Simulation summary

CoAgAl (I4mm), (110) surface, 8.2 Å film | EV93 | density of states within about 0.2 eV of the Fermi level: 0.755 states/eV per atom
SiGe (Imm2), neutral Si-on-Ge antisite (next to 3 Ge and 1 Si), 32-atom cell, Si-rich | LAK (remark: doubtful: it includes the strain energy of another functional's geometry) | formation energy: 0.03 eV
ordered ZnS$_{0.25}$Se$_{0.5}$Te$_{0.25}$ (Amm2), Hg substituting for Zn (next to 2 Se and 2 Te), 1 in 16 | GGA-PBEsol | substitution energy: 1.15 eV
β-TaNO, (110) facet, 10.5 Å film | HSE12 | theoretical smallest direct gap: 3.262 eV; vs experiment: bulk TaNO (P21/c): smallest direct gap 2.67 eV (powder, optical)